When ZnSnBi2 (I-42d) is calculated with PET-OMat-S (machine-learned potential), the isotropic shear modulus μ (Hill approximation) is 14.51 GPa, the E<sub>Hill</sub> is 38.20 GPa, the C<sub>11</sub> is 44.75 GPa, the C<sub>12</sub> is 28.89 GPa, the C<sub>13</sub> is 29.26 GPa and the C<sub>33</sub> is 47.51 GPa.
When CaScNi<sub>2</sub>As<sub>2</sub> (P-3m1) (in the CaYNi<sub>2</sub>As<sub>2</sub> lattice) is calculated with r²SCAN, the electronic density of states near the Fermi level (within about 0.2 eV) is 0.510 states/eV per atom, the intraband plasma frequency ω<sub>p</sub> (isotropic average) is 3.457 eV, the ħω_p,ab is 4.220 eV, the Drude ħω_p (c-axis component) is 0.478 eV, the direction-averaged ρλ is 22.80 10⁻¹⁶ Ω m² and the ρλ perpendicular to the c-axis is 15.64 10⁻¹⁶ Ω m².
We ran PBE0-1/3 on BiSb3S6 (Pm) and found that its calculated electronic band gap is 1.97 eV.
When CaAgSb (P6<sub>3</sub>mc) is calculated with PBEsol (remark: without LO-TO splitting), the ω<sub>max</sub>(Γ) is 218 cm⁻¹.
We ran SevenNet-l3i5 (machine-learned potential) on CaLaPdZn<sub>2</sub> (Imm2) and found that its lowest zone-centre optic mode frequency (negative when imaginary) is 63.69 cm⁻¹.
We ran r²SCAN on Al3P2As (P3m1) and found that its ΔE<sub>f</sub> is -0.70 eV/atom.
When cubic FeS<sub>2</sub> is calculated with PBEsol+U, the average volume per atom is 13.0 Å³/atom. When it is measured, the volume is 13.24 Å³/atom (diffraction).
When hexagonal ZnS (ε_[11-20] = +2.4%, uniaxial) is calculated with r²SCAN, the calculated minimum direct band gap is 2.699 eV. In experiments on unstrained ZnS (2H, P63mc), the band gap is 3.91 eV (2 K, gap at Gamma).
When Y<sub>2</sub>S<sub>2</sub>BrI (Pmm2) is calculated with r²SCAN+D3(BJ), the lowest zone-centre optic mode frequency (negative when imaginary) is 43.86 cm⁻¹.
We ran SG4 on Pd<sub>4</sub>AuIn (P-1) and found that its electronic density of states near the Fermi level (within about 0.4 eV) is 0.632 states/eV per atom.
When Rb<sub>2</sub>KCl<sub>3</sub> (P-3m1) is calculated with HSE06, the density is 2.488 g/cm3, the nearest-neighbor distance averaged over all atoms is 3.261 Å, the a-axis length is 4.632 Å, the c-axis length is 11.36 Å and the mean bond length between the Cl site and its 6 nearest neighbours is 3.278 Å.
We ran PBEsol on Ge<sub>3</sub>Si<sub>4</sub>C<sub>7</sub> (R3m) (remark: without LO-TO splitting) and found that its ω<sub>max</sub>(Γ) is 902 cm⁻¹.
When Ca<sub>3</sub>LaFe<sub>4</sub>C<sub>4</sub> (I4mm) ((100) biaxial strain, ε = -0.5%) is calculated with PBEsol, the lowest zone-centre optic mode frequency (negative when imaginary) is 92.37 cm⁻¹.
When ZrAgGa<sub>2</sub> (P4/mmm) is calculated with PBEsol (remark: without LO-TO splitting), the ω<sub>max</sub>(Γ) is 224 cm⁻¹.
We ran HSE06 on Mg<sub>2</sub>ZnO<sub>3</sub> (I4/mmm) (+1.6% [001] uniaxial strain, lateral dimensions fixed) and found that its calculated electronic band gap is 4.11 eV.
When Sc<sub>2</sub>Co<sub>3</sub>Ga (R-3m) (ε_[1-100] = +1%, uniaxial) is calculated with LDA, the calculated electronic band gap is 0.00 eV.